Calculated properties

- zinc-blende aluminum monophosphide, using the GaP cell parameters: PBEsol (remark: without LO-TO splitting) highest optical phonon frequency at Γ 444 cm^-1 [measured: unstrained AlP (F-43m): zone-centre TO phonon 54.6 meV (300 K)]
- Al2PSb (space group P-4m2): MACE-MPA-0+D3(BJ) (machine-learned potential) (remark: without LO-TO splitting) highest optical phonon frequency at Γ 380 cm^-1
- Pb3ZnSSe3 (space group R3m): PBE (remark: without LO-TO splitting) highest optical phonon frequency at Γ 284 cm^-1
- corundum-type In2O3 (space group R-3c), +4.5% shear strain between [1-100] and [0001]: r2SCAN+D3(BJ) (remark: without LO-TO splitting) highest optical phonon frequency at Γ 626 cm^-1 [measured: unstrained In2O3 (R-3c): highest zone-centre phonon 590.3 cm⁻¹ (powder, room-temperature Raman scattering)]